How well do first-principles methods describe NaBa2Cu3S5 (C2/m)?

### Volume
| source | value | notes |
|---|---|---|
| r2SCAN-L | 21.29 Å³/atom | calculated |
| HSE06+D3 | 20.18 Å³/atom | calculated |
| MS2 | 21.05 Å³/atom | calculated |
| SCAN | 21.16 Å³/atom | calculated |
| revTPSS | 20.99 Å³/atom | calculated |
| PBE0 | 21.51 Å³/atom | calculated |
| r2SCANh | 21.37 Å³/atom | calculated |
| r²SCAN | 21.34 Å³/atom | calculated |
| LDA | 19.75 Å³/atom | calculated |
| HSE06 | 21.54 Å³/atom | calculated |
| vdW-DF3-opt2 | 20.94 Å³/atom | calculated |
| GGA-PBE | 21.66 Å³/atom | calculated |
| AM05 | 20.7 Å³/atom | calculated |
| GGA-PBEsol | 20.47 Å³/atom | calculated |
| experiment | 21.35 Å³/atom | 293 K, diffraction |